Simulation summary

NiCu₅ (No. 65), at 2.5 gigapascals by DFT (PBEsol) → volume 11.0 Å³ per atom
MoIr (Pmma) by MACE-MPA-0 (machine-learned potential) → volume 15.0 Å³ per atom
CeCu₂Sn₂ (No. 139) by MACE-MPA-0 (machine-learned potential) → volume 21.4 Å³ per atom
Al₂Ti₂O₇ (No. 15) by DFT (r2SCAN) → volume 11.8 Å³ per atom
Sc₄P₃S (No. 65), (100) biaxial strain, ε = -0.8% by DFT (r2SCAN) → volume 18.3 Å³ per atom
CSe₂ (No. 164) by BEEF-vdW → volume 17.8 Å³ per atom
Cu3Te2 (Cmcm) by PET-OMat-S (machine-learned potential) → volume 19.0 Å³ per atom
ZnGeP₂ (No. 39) by hybrid DFT (HSE06) → volume 20.2 Å³ per atom [experimental value: ZnGeP2 (I-42d): volume 20.05 Å³/atom (diffraction)]
Ir₃CuZn₄ (No. 47) by DFT (r2SCAN) → volume 13.4 Å³ per atom
alpha-N (Pa-3), at 4 GPa by r2SCAN+D3(BJ) → volume 14.5 Å³ per atom
ZrVNbSb (I4/mmm) by r2SCAN+D3(BJ)-ATM → volume 18.6 Å³ per atom
Co₄PtNiAl₂ (No. 65) by DFT (PBEsol) → volume 11.7 Å³ per atom
ordered IrGa₀.₂Al₀.₈ (No. 123) by DFT (PBEsol) → volume 13.4 Å³ per atom
Ta₂AlC MAX phase (No. 194) by DFT (r2SCAN) → volume 14.3 Å³ per atom
ordered In₀.₈₇₅Ga₀.₁₂₅P₀.₂₅As₀.₇₅ (No. 25), (001) biaxial strain, ε = -1% by DFT (PBEsol) → volume 26.6 Å³ per atom
MoRu5 (Cmmm), at 3 GPa by vdW-DF-cx → volume 13.7 Å³ per atom
Nb₂Rh (No. 69) by TM → volume 16.4 Å³ per atom
NbAu₂Co (No. 123) by PET-OMat-S (machine-learned potential) (remark: doubtful: it relaxed to a cell whose proportions differ from the given one's by over 8%) → volume 16.2 Å³ per atom
Mn₂Ga₂Si (No. 164), ferromagnetic (112̄0) planes stacked antiferromagnetically by DFT (PBEsol) → volume 13.8 Å³ per atom
BaLaFeRuO₆ (No. 82) by SevenNet-0 (machine-learned potential) → volume 13.0 Å³ per atom
Mg₂Ga₂Sn₃ (No. 2) by PET-MAD-S 1.6 (machine-learned potential) (remark: doubtful) → volume 23.4 Å³ per atom
SiC (P-4m2) by PET-OMat-S (machine-learned potential) → volume 10.8 Å³ per atom [experimental value: SiC (24-layer polytype, R3m): volume 10.37 Å³/atom (diffraction)]
SiSeS (No. 57), Pbcm-ordered, unlike-pair fraction 33% by rev-vdW-DF2 (remark: doubtful: it relaxed to a cell whose proportions differ from the given one's by over 8%) → volume 25.8 Å³ per atom
SeO₂ (No. 26), at 4 gigapascals by rev-vdW-DF2 → volume 12.7 Å³ per atom [experimental value: SeO2 (P42/mbc) at ambient pressure: volume 14.75 Å³/atom (286 K, diffraction)]